Computed values

With PBEsol, we obtain for SnGe₂Te₃ [I4/mmm] (under 1.5 GPa) a cell volume per atom of 26.8 Å³/atom.
Measurements on Pt (Fm-3m) find a volume of 15.09 Å³/atom (diffraction). With PBE, we obtain for Pt [Im-3m] a cell volume per atom of 15.9 Å³/atom.
With r2SCAN, we obtain for In3GaP2As2 [Cm] (+1% uniaxial strain along [010]) a cell volume per atom of 25.7 Å³/atom.
As measured, SbI3 (R-3) has a volume of 42.20 Å³/atom (diffraction). Calculations on SbI₃ (antimony triiodide) [P-31m] with rev-vdW-DF2 yield a cell volume per atom of 42.3 Å³/atom.
With PET-OMat-S (machine-learned potential), we obtain for Sc₄InBAs₆ [P3m1] a cell volume per atom of 24.9 Å³/atom.
As measured, YCd (Pm-3m) has a volume of 25.72 Å³/atom (diffraction). Calculations on YCd [Pm-3m] with MACE-MPA-0 (machine-learned potential) yield a cell volume per atom of 26.4 Å³/atom.
With PET-MAD-S 1.6 (machine-learned potential), we obtain for Hf₅SiN₈ [I-4] (under 4 GPa) a cell volume per atom of 12.4 Å³/atom.
With optB88-vdW, we obtain for Pb₆HgZnS₈ [P2/m] a cell volume per atom of 27.0 Å³/atom.
Calculations on K2TaSbO6 [P4/mmm] (+3% uniaxial strain along [110]) with PBEsol yield a cell volume per atom of 12.8 Å³/atom.
With PET-OMat-S (machine-learned potential), we obtain for Cd₅S₃Se₂ [R3m] a cell volume per atom of 27.6 Å³/atom.
With PET-OMat-S (machine-learned potential), we obtain for RuRh [R-3m] (-2.25% biaxial strain parallel to (11-20)) a cell volume per atom of 13.5 Å³/atom.
Calculations on Nb3TiO8 [P2/m] (+0.75% uniaxial strain along [001]) with PBEsol yield a cell volume per atom of 11.3 Å³/atom.
Calculations on TaPtTe₄ [C2/m] (under 4 GPa) with LDA yield a cell volume per atom of 24.3 Å³/atom.
Calculations on Hf₃GeO₈ [P-4m2] with MACE-MPA-0 (machine-learned potential) yield a cell volume per atom of 11.1 Å³/atom.
As measured, unstrained LiMnAs (P4/nmm) has a volume of 18.72 Å³/atom (diffraction). Calculations on LiMnAs [P4/nmm] (+1% biaxial strain parallel to (001)) with rSCAN yield a cell volume per atom of 18.3 Å³/atom.
Calculations on Ga₄SbAs₂P [P-42m] with GFN1-xTB (tight binding) yield a cell volume per atom of 24.8 Å³/atom.